First-principles data

| Compound | Symmetry | System | lab value | Functional | Remark | Highest optical phonon frequency at Γ [1/cm] |
|---|---|---|---|---|---|---|
| ordered AlAs<sub>0.5</sub>P<sub>0.5</sub> | P-6m2 | - | - | PBE+D3(BJ) | without LO-TO splitting | 491 |
| Ru | - | +3.38% shear strain between [0001] and [1-100] | - | r2SCAN+D3(BJ) | without LO-TO splitting | 269 |
| CoAl<sub>2</sub> | P-3m1 | - | - | SevenNet-0 (machine-learned potential) | without LO-TO splitting | 352 |
| alpha-Ti | P6<sub>3</sub>/mmc | +2.4% biaxial strain in the (0001) plane | - | PET-MAD-S 1.6 (machine-learned potential) | without LO-TO splitting | 199 |
| LiInCl<sub>4</sub> | R-3m | at 2 GPa | - | DFT-PBE | without LO-TO splitting | 326 |
| rock-salt HfN | Fm-3m | at 1.5 GPa | - | DFT-PBEsol | without LO-TO splitting | 509 |
| NiSi | Pmmn | -2.25% uniaxial strain along [100] | NiSi (Pnma): highest zone-centre phonon 398 cm⁻¹ (film, Raman scattering at room temperature) | DFT (LDA) | without LO-TO splitting | 426 |
| R8 Si | R-3 | - | Si (diamond cubic, Fd-3m): highest zone-centre phonon 520 cm⁻¹ (single crystal, micro-Raman) | DFT (LDA) | without LO-TO splitting | 485 |
| CsInClBr | P4mm | - | - | DFT-PBEsol | without LO-TO splitting | 133 |
| ordered Al<sub>0.5</sub>Ga<sub>0.5</sub>P | P-4m2 | -2.25% uniaxial strain along [110] | - | DFT-PBE | without LO-TO splitting | 427 |
| Co<sub>2</sub>NiCu | P-6m2 | - | - | MACE-MPA-0 (machine-learned potential) | without LO-TO splitting | 262 |
| Li<sub>5</sub>NbO<sub>5</sub> | C2/m | - | - | DFT-PBEsol | without LO-TO splitting | 722 |